Simulation summary

| Formula | Space group | Case | experiment | Theory | Remark | Result |
|---|---|---|---|---|---|---|
| YMnIr2Al | I-4m2 | - | - | HSE06 | not the ground state | DOS near E_F (about ±0.2 eV) 0.405 states/eV per atom; spin polarisation of the electronic states near the Fermi level -11.49 %; max. atomic spin moment m_s 4.076 μ_B |
| AgCuIn2Te4 | I-42m | +1% biaxial strain in the (001) plane | - | r2SCAN | - | cell parameter a 6.434 Å; c-axis lattice parameter 12.50 Å; D_calc 5.851 g/cm3; mean nearest-neighbor separation 2.673 Å; distance from copper to the closest atom in its first coordination shell 2.583 Å; longest Cu–X distance (X = first-shell neighbor) 2.583 Å |
| In4SeS3 | Cm | - | - | r2SCAN+D3(BJ) | without LO-TO splitting | ω_max(Γ) 310 cm-1 |
| La2Lu3ZrGa4 | C222 | - | - | r2SCAN | - | polycrystalline P-wave velocity 3.845 km s⁻¹; shear sound speed (polycrystalline) 2.173 km s⁻¹; Debye characteristic temperature from elastic data 244.6 K |
| calcium cadmium copper oxide CaCdCu4O6 | Pmm2 | - | - | r2SCAN | - | mean atomic volume 12.0 Å³/atom |
| Sc-Pb compound Sc3Pb | P6_3/mmc | - | - | HSE06 | - | mean atomic volume 23.6 Å³/atom |
| TiMoN | P4/mmm | - | - | PBEsol | - | lowest optical phonon frequency at Γ (imaginary shown as negative) 221.2 cm-1 |
| CuAuCdGeS3Te | P1 | at 4 GPa | - | optB88-vdW | - | calculated E_g 0.25 eV |
| SrGeF6 | R-3m | - | - | PBEsol | - | bulk elastic modulus 63 GPa |
| Ga5N3As2 | R3m | - | - | r2SCAN | - | mean atomic volume 15.5 Å³/atom |
| CsNaGe2F6 | Pm | - | - | r2SCAN | - | lowest optical phonon frequency at Γ (imaginary shown as negative) 32.19 cm-1 |
| LiHfRhPb | F-43m | - | - | PBEsol | - | hole eff. mass (directional harmonic avg.) 0.558 mₑ; Hill shear modulus 59.23 GPa; E_VRH 154.5 GPa; C11 181.7 GPa; C12 106.4 GPa |
| Pt-Cu-Al compound PtCu2Al | P4/mmm | - | - | vdW-DF3-opt1 | - | DOS near E_F (about ±0.2 eV) 0.392 states/eV per atom; ⟨v_F⟩ 6.498 10⁵ m/s |
| Ba-Au compound Ba2Au | P-3m1 | - | - | HSE06 | without LO-TO splitting | ω_max(Γ) 82 cm-1 |
| iron aluminum vanadium silicide Fe6Al3VSi2 | Cmmm | -0.8% uniaxial strain along [001] | - | PBEsol | without LO-TO splitting | ω_max(Γ) 411 cm-1 |
| tantalum molybdenum carbide Ta3MoC4 | Pmmm | - | - | PBEsol | - | mean atomic volume 10.8 Å³/atom |
| scandium aluminum nitride Sc5Al3N8 | Pmmm | - | - | r2SCAN | - | mean atomic volume 10.3 Å³/atom |
| lanthanum nickel phosphide La2Ni3P4 | P-4m2 | - | - | LDA | - | mean atomic volume 15.9 Å³/atom |
| 3R-CuAlO2 | - | - | - | LDA | - | calculated minimum vertical band gap 2.540 eV |
| lithium palladium hydride Li2PdH4 | I4/mmm | - | - | PBEsol | without LO-TO splitting | ω_max(Γ) 1896 cm-1 |
| tetragonal GeO2 | - | - | formation enthalpy -580.1 kJ/mol (298.15 K) | HSE06 | - | enthalpy of formation -1.69 eV per atom |
| W-Mo-Ru compound W3MoRu2 | Cmmm | on the lattice of Nb3MoRu2 | - | optB88-vdW | - | DOS near E_F (about ±0.2 eV) 0.978 states/eV per atom |
| rubidium potassium rhodium fluoride Rb2KRhF6 | Fm-3m | - | volume 17.48 Å³/atom (diffraction) | HSE06 | - | mean atomic volume 18.1 Å³/atom |
| strontium titanium ruthenium oxide Sr2TiRuO6 | Fm-3m | - | - | HSEsol | doubtful: the run may have ended in a false, metastable or unconverged electronic or spin state | DOS near E_F (about ±0.4 eV) 0.162 states/eV per atom; spin polarisation of the electronic states near the Fermi level -100 %; ω_max(Γ) of the simulation cell 1103 cm-1 |